formula & symmetry & functional & volume after relaxation with a machine-learning interatomic potential instead of DFT [Å³/atom] & formation energy from a machine-learning potential on its own relaxed structure without DFT relaxation [eV atom⁻¹] & ΔE$_{MLIP}$ vs. competing phases (MLIP-relaxed, not DFT-relaxed) [meV per atom] & measured \\
\hline
RhZnAl$_{2}$ & Pnma & a learned potential, on a structure that the potential relaxed and DFT didn't & 15.65 & -0.561 & 74 & - \\
cobalt tantalate & P2$_{1}$/c & a learned potential, on a structure that the potential relaxed and DFT didn't & 11.97 & -2.689 & 47 & CoTa2O6 (P42/mnm): volume 11.43 Å³/atom (diffraction) \\
NaCoGeO$_{4}$ & Pm & a learned potential, on a structure that the potential relaxed and DFT didn't & 9.20 & -1.731 & 73 & - \\
KLaAlF$_{7}$ & P2$_{1}$ & a learned potential, on a structure that the potential relaxed and DFT didn't & 13.53 & -3.992 & 23 & - \\
chromium antimonate & P2$_{1}$/c & a learned potential, on a structure that the potential relaxed and DFT didn't & 11.47 & -1.891 & 89 & - \\
NaMn3Te4 & P63/mmc & a learned potential, on a structure that the potential relaxed and DFT didn't & 26.14 & -0.623 & 24 & - \\
Tm4Al3 & P6/mmm & a learned potential, on a structure that the potential relaxed and DFT didn't & 22.94 & -0.293 & 87 & - \\
Li$_{6}$AgInSn$_{2}$ & Cm & a learned potential, on a structure that the potential relaxed and DFT didn't & 17.78 & -0.302 & 92 & - \\